Simulation summary

LDA gives Sr4SeS3 (Pm-3m) a mean electron effective mass of 0.37 electron masses. r2SCAN+D3(BJ)-ATM predicts that Pt substituting for Pd in PdAs2 (C2/c) (1 in 18) (remark: doubtful: it includes the strain energy of another functional's geometry) has a substitution energy of -0.3 eV. PBEsol predicts that SiGe (Cm) has a lattice constant a of 13.03 Å, a lattice constant b of 3.933 Å and a lattice constant c of 11.11 Å. GFN1-xTB (tight binding) predicts that elemental silicon-II has a volume of 17 Å³ per atom. In experiments on Si (Fd-3m), the volume is 20.02 Å³/atom (diffraction).